Calculated properties

L12 Rh₃Zr, biaxial ε∥ = +1.2%, (111) plane | r²SCAN-L | volume per atom: 15.7 Å³/atom; vs measured: unstrained Rh3Zr (Pm-3m): volume = 15.14 Å³/atom (diffraction)
trigonal CrSe₄Te₂W₂ (space group P3m1, #156) | HSE (remark: not the ground state; doubtful) | theoretical VBM–CBM gap: 1.20 eV
tetragonal Ag₂Ba₂CoO₂Se₂ (space group I4/mmm, #139) | GGA-PBEsol | a: 4.029 Å | unit-cell edge length c: 21.06 Å | density: 7.181 g/cm^3 | nearest-neighbor distance averaged over all atoms: 2.490 Å; vs measured: a = 4.223, c = 20.036 Å (298 K, powder X-ray diffraction)
rhombohedral Na₂O₆SiTe (space group R3, #146) | r²SCAN+D3(BJ) | electron effective mass m*: 0.54 m₀
orthorhombic BaO₃ (space group Aea2, #41), under 10 GPa pressure | HSE | theoretical VBM–CBM gap: 5.10 eV
Ta3W2Ru (space group Cmm2) | GGA-PBEsol (remark: without LO-TO splitting) | highest-frequency Γ mode without LO–TO splitting: 211 cm-1
orthorhombic BrCl₂Cs₂IPb (space group Imm2, #44) | PET-OMAD-S (machine-learned potential) | frequency of the highest optical mode at Γ in the computed cell: 176.2 cm-1
CrN (space group I4/mmm) | PBEsol+DMFT | highest long-lived on-site d-electron moment in the paramagnetic (PM) phase: 2.667 Bohr magnetons | max. d-shell μ_inst: 2.917 Bohr magnetons
trigonal AgSe₂Y (space group P-3m1, #164) | r²SCAN | harmonic mean of the directional hole effective masses: 0.350 m₀
tetragonal Al₃Ru₄W (space group I4/mmm, #139), -2.25% uniaxial deformation along [100], cell otherwise fixed | r²SCAN | theoretical VBM–CBM gap: 0.00 eV
monoclinic AgAlSSe (space group Pm, #6) | HSE06+D3(BJ) | volume per atom: 21.5 Å³/atom
tetragonal Ba₂CdF₂Te₂ (space group P-4m2, #115), at the lattice parameters of Ba₂ZnTe₂F₂ | PBE0 | theoretical VBM–CBM gap: 3.40 eV
trigonal GaInN₃Sc (space group P3m1, #156), under 6 GPa pressure | SCAN0 | theoretical Eg^dir: 4.094 eV
Li3TaO4 (space group C2/m), +2% biaxial strain in the (001) plane | LMBJ | theoretical Eg^dir: 4.451 eV; vs measured: unstrained Li3TaO4 (alloy, Fm-3m): smallest direct gap = 4.95 eV (diffuse reflectance)
LuCuGa (space group P63/mmc) | HSE (remark: without LO-TO splitting) | highest-frequency Γ mode without LO–TO splitting: 213 cm-1
cubic Ce₃CoSn (space group Pm-3m, #221) | r²SCAN | density of states within about 0.2 eV of the Fermi energy: 2.213 states/eV per atom | electron spin polarization in an energy window around EF: 70.16 % | largest local magnetic moment (spin contribution): 0.812 Bohr magnetons
tetragonal Ag₂CuMg₃ (space group P4/mmm, #123) | HSE | wavenumber of the lowest-lying optical phonon at the Brillouin zone centre (negative if imaginary): 75.91 cm-1
rhombohedral Al₃PtTa₂ (space group R-3m, #166) | MACE-MPA-0 (machine-learned potential) (remark: without LO-TO splitting) | highest-frequency Γ mode without LO–TO splitting: 451 cm-1
MgAs2 (space group I4122) | TASK | harmonic mean of the directional hole effective masses: 0.423 m₀
tetragonal Al₄GaN₂P₃ (space group I-4m2, #119), biaxial ε∥ = -1.6%, (001) plane | r²SCAN | wavenumber of the lowest-lying optical phonon at the Brillouin zone centre (negative if imaginary): 95.50 cm-1
cubic Au₇Fe (space group Fm-3m, #225) | r²SCAN (remark: not the ground state) | net magnetization: 0.41 Bohr magnetons per atom
hexagonal Mg₇Sn (space group P-6m2, #187) | DFT-LDA (remark: doubtful: the k-mesh, or the interpolation on it, may be too coarse) | density of states within about 0.2 eV of the Fermi energy: 0.471 states/eV per atom
trigonal As₂CsK₂Rb₃ (space group P3m1, #156), under 3 GPa pressure | r²SCAN | wavenumber of the lowest-lying optical phonon at the Brillouin zone centre (negative if imaginary): 40.53 cm-1
W2MoSi (space group P42/mmc) | PET-OMAD-S (machine-learned potential) | shear modulus (VRH average): 127.5 GPa | Young's modulus (Voigt–Reuss–Hill average): 329.4 GPa | c11: 499.4 GPa | c12: 147.2 GPa | c13: 143.8 GPa | c33: 499.3 GPa